Calculated properties

| Crystal | Symmetry | System | Functional | Remark | Result | observed |
|---|---|---|---|---|---|---|
| K2MnCo2O4 | Cc | - | PBE+U | - | largest atomic spin magnetic moment 4.520 Bohr magnetons | - |
| PbSrRu₂O₆ | Fm-3m | at 6 GPa | SCAN | doubtful | average DOS within approximately ±0.2 eV of the Fermi level 0.205 states/eV per atom; largest atomic spin magnetic moment 1.344 Bohr magnetons | - |
| ZnSnN₂ | F-43m | - | PET-OMAD-S (machine-learned potential) | - | incompressibility 135 GPa | - |
| ScAlN₂ | Pm | - | DFT (PBE) | - | calculated band gap 0.77 eV | - |
| TiTaMoSi6 | P2 | - | DFT (PBEsol) | - | E_f -0.61 eV/atom | - |
| In3PAsSb | Imm2 | +0.75% biaxial strain in the (001) plane | PET-OMAD-S (machine-learned potential) | - | strain energy Es 0.616 meV per atom; mean in-plane normal stress in the tension-positive convention 0.453 GPa | - |
| Ga₂AlP₂As | P3m1 | lattice parameters set to In₂AlP₂As values | DFT (PBE) | - | calculated band gap 0.17 eV | - |
| Cs₂CuInI₆ | Fm-3m | at 4 GPa | DFT (PBE) | without LO-TO splitting | highest-frequency Γ mode without LO–TO splitting 151 cm^-1 | - |
| RbVCrO₆ | Imma | - | r2SCAN meta-GGA | doubtful | hole effective mass (harmonic mean over directions) 0.897 m₀ | - |
| Li₂BaTa₂O₇ | I4/mmm | under uniaxial strain of -1.5% in the [110] direction | DFT (PBEsol) | doubtful | hole effective mass (harmonic mean over directions) 1.371 m₀ | - |
| TcN | P6₃/mmc | +2.4% equibiaxial strain in (0001) | DFT (PBE) | - | out-of-plane strain ε⊥ for the (0001) orientation -2.142 % | - |
| HfBiCl | - | two-dimensional crystal, biaxial in-plane strain ε = +3% | DFT (PBE) | - | lowest optical-branch frequency at the BZ center (negative for an imaginary mode) 24.45 cm^-1 | - |
| cubic SrTiO3 | Pm-3m | -3% biaxial strain in the (001) plane | DFT (PBE) | - | atomic volume 11.8 Å³/atom | unstrained SrTiO3 (Pm-3m): volume = 11.91 Å³/atom (diffraction) |
| CoPt₂Ni | Pmmm | -1.5% equibiaxial strain in (001) | DFT (PBEsol) | - | lattice constant a 2.627 Å; lattice parameter b 3.562 Å; lattice parameter c 5.401 Å; calculated density 16.68 g/cm^3; average nearest-neighbour interatomic distance 2.591 Å; shortest Ni nearest-neighbour distance 2.594 Å | - |
| GaAlO₃ | R3c | -1.6% equibiaxial strain in (0001) | GLLB-SC | - | calculated minimum direct band gap 6.349 eV | GaAlO3 (alloy, R-3c): band gap = 6.45 eV (film, XPS energy-loss onset) |
| InGaO₃ | R-3 | +0.5% equibiaxial strain in (0001) | r2SCAN meta-GGA | - | atomic volume 11.3 Å³/atom | unstrained InGaO3 (P63/mmc): volume = 11.42 Å³/atom (diffraction) |
| chalcopyrite-type CuPN₂ | - | - | PET-MAD-S 1.6 (machine-learned potential) | - | E_f -0.29 eV/atom | - |
| InVO₃ | Pnma | - | DFT (PBE) | doubtful: it includes the strain energy of another functional's geometry | E_f -1.96 eV/atom | - |
| In₂Ga₂Al₃Sb₇ | I-4m2 | - | r2SCAN meta-GGA | - | atomic volume 30.9 Å³/atom | - |
| Al₅PAs₂Sb₂ | R3m | lattice parameters set to Ga₅PAs₂Sb₂ values | DFT (PBEsol) | - | average electron effective mass 0.34 m₀ | - |
| Ru | - | - | DFT (PBE) | - | lowest optical-branch frequency at the BZ center (negative for an imaginary mode) 188.2 cm^-1 | - |
| LaMnAl₂ | P4/mmm | - | LAK | - | average DOS within approximately ±0.2 eV of the Fermi level 0.638 states/eV per atom; mean Fermi speed 4.169 10⁵ m/s; DOS spin polarization near EF -45.05 %; largest atomic spin magnetic moment 3.335 Bohr magnetons | - |
| Cd₂SSe | P-4m2 | +1.5% equibiaxial strain in (110) | DFT-LDA | - | calculated minimum direct band gap 0.467 eV | - |
| AgIn₂N | P4/mmm | - | PET-OMat-S (machine-learned potential) | - | single-crystal elastic constant C11 57.69 GPa; single-crystal elastic constant C12 33.08 GPa; single-crystal elastic constant C13 28.43 GPa; single-crystal elastic constant C33 117.2 GPa; single-crystal elastic constant C44 4.75 GPa | - |